DFT results

| formula | symmetry | system | theory | remark | result | expt. |
|---|---|---|---|---|---|---|
| Si2GeO6 | C222 | - | HSE06 | - | calculated band gap 6.6 eV | - |
| (001)-oriented α-Ge surface | - | d_slab = 4.3 Å, hydrogen termination | r2SCAN | - | ionization potential 5.6 eV | - |
| (110)-oriented Nb5CN4 surface | I4/m | 4.9-Å-thick slab | SevenNet-0 (machine-learned potential) | - | surface energy 1.4 J/m² | - |
| PbHgSe2 | R3m | atomically thin sheet, layer count 1 | PBEsol+D3 | doubtful | ionization potential 5.7 eV | - |
| ordered Sc0.5Al0.5N | P3m1 | - | HSE06 | - | calculated smallest direct gap 4.523 eV | - |
| Hg2ZnS2Se | P3m1 | neutral Se vacancy, 24 atoms per supercell | PBE | - | mean outward shift of the defect site's first shell of neighbours -0.337 Å; largest shift of a host atom 0.619 Å | - |
| zinc-blende InAs | F-43m | neutral As interstitial, 32-atom cell | PBEsol | doubtful: the moment doesn't fit the electron count, so bands are partly filled on this k-mesh | net spin moment of the cell 0.852 μB; largest spin moment on one atom 0.128 μB | - |
| ordered Cd0.5Zn0.5S | R3m | - | PBEsol | - | formation energy -0.7 eV per atom | - |
| LiGaCl4 | C2/m | atomically thin sheet, layer count 1 | PBE+D3(BJ) | - | formation energy -1.4 eV per atom | - |
| 4H-SiC | P63mc | (10-10) surface, 5.3 Å film, hydrogen-capped | PBE | - | ionization potential 5.1 eV | - |
| RuSbS | P21/c | (001) surface, 8.6 Å film | PBEsol | - | mean distance to the nearest neighbour 2.356 Å; distance between the film's outermost nuclei 6.816 Å; shortest distance between two atoms 2.241 Å | - |
| (110)-oriented ordered Ba0.5Sr0.5O surface | P4/mmm | 5.4-Å-thick slab | PBE+D4 | - | calculated band gap 1.6 eV | - |
| LiFeSSe | P3m1 | - | PBEsol | - | density of states within about 0.4 eV of the Fermi level 0.652 states/eV per atom | - |
| (100)-oriented BaTeS2 surface | P-421m | 7.2-Å-thick slab | r2SCAN | - | mean distance to the nearest neighbour 2.612 Å; distance between the film's outermost nuclei 6.272 Å; shortest distance between two atoms 2.386 Å | - |
| ordered CrSiTe2.5S0.5 | - | atomically thin sheet | WC | doubtful: it includes the strain energy of another functional's geometry | formation energy -0.2 eV per atom | - |
| ordered Hf0.25Ti0.25Zr0.5O2 | P1 | - | PBE | - | density 6.383 g/cm³; mean distance to the nearest neighbour 1.996 Å; lattice constant a 5.115 Å; lattice constant b 5.124 Å; lattice constant c 5.388 Å; mean distance from Hf to its 7 nearest neighbours 2.180 Å | - |
| ordered Hf0.5Zr0.5S2 | P-3m1 | Sb-on-S substitution (next to 3 Hf), 1 of 16 replaced | AM05 | doubtful: it includes the strain energy of another functional's geometry | substitution energy 2.9 eV | - |
| RuB2 | Pmmn | - | PBEsol | - | lattice constant a 2.850 Å; lattice constant b 4.626 Å; lattice constant c 4.024 Å; density 7.681 g/cm³; mean distance to the nearest neighbour 1.930 Å; shortest distance between two atoms 1.815 Å | a = 4.645, b = 2.865, c = 4.046 Å (orthorhombic layered, puckered boron honeycomb, powder x-ray diffraction, on the paper's own axes), density = 7.567 g/cm³ (X-ray) |
| (110)-oriented PtAgCuZn surface | Pmm2 | 8.9-Å-thick slab | optB86b-vdW | doubtful: it includes the strain energy of another functional's geometry | surface energy 1.3 J/m² | - |
| (100)-oriented In2AlP3 surface | I-4m2 | 6.1-Å-thick slab | PW91 | - | electron affinity 4.7 eV | - |
| (001)-oriented scheelite-type NaO4I surface | - | 5.9-Å-thick slab | PBE0@PBE | - | ionization potential 9.9 eV | - |
| ordered Hf0.5Zr0.5BrCl3 | P1 | - | r2SCAN | - | calculated band gap 3.6 eV | - |
| Bi2InSbTe6 | - | sheet | HSE06@PBE | doubtful | electron affinity 4.6 eV | - |
| La2TaSbO8 | Cm | - | r2SCAN | doubtful: the cell and its end members may not have kept one structure | energy of mixing from LaTaO4 and LaSbO4 in the Cmc21 structure -1.082 meV/atom | - |
| double perovskite Sr2AlTaO6 | - | - | PBE | - | calculated widest gap near the Fermi level 3.668 eV; calculated gap between filled and empty levels 3.668 eV | - |
| (10-10)-oriented wurtzite HgTe surface | - | 16.0-Å-thick slab | PBEsol | - | electron affinity 4.6 eV | HgTe (F-43m): electron affinity = 5.5 eV |
| ZrSeTe | P3m1 | neutral Zr vacancy, 27-atom cell, from the pure elements | PBE+D3(BJ) | - | formation energy 5.1 eV | - |
| L10 NiPt | P4/mmm | - | MACE-MPA-0 (machine-learned potential) | - | volume 13 Å³ per atom | - |
| TiGe2 | Immm | (010) surface, 3.5 Å film | optB86b-vdW | - | calculated band gap 0.0 eV | bulk TiGe2 (Fddd): band gap = 0 eV (metallic, no gap) |
| (11-20)-oriented SrHfCO surface | R3m | 3.4-Å-thick slab | PBE | - | ionization potential 2.8 eV | - |
| Hf3TiC4 | R-3m | neutral C vacancy (next to 6 Hf), 32-atom cell | LDA | - | density of states within about 0.4 eV of the Fermi level 0.191 states/eV per atom | - |
| MnRhP4 | P2/m | - | LDA | - | shortest distance between two atoms 2.190 Å | - |